First-principles data

crystal  symmetry  system  theory  remark  result  experimental value
α-Li2O  -  uniaxial strain ∥ [001]: +4.5%  HSE  without LO-TO splitting  maximum zone-center phonon frequency (no LO-TO splitting) 543 cm^-1  unstrained Li2O (antifluorite, Fm-3m): highest zone-centre phonon = 520 cm⁻¹ (powder, Raman spectroscopy)
MoNi4  I4/m  -  GGA-PBEsol  -  lowest zone-centre optic mode frequency (negative when imaginary) 205.5 cm^-1  -
BaIr2As2  I4/mmm  -  GGA-PBEsol  -  mean atomic volume 21 Å^3/atom  -
BiSO  I4/mmm  -  LDA  doubtful: it includes the strain energy of another functional's geometry  ΔH_f -1.0 eV/atom  -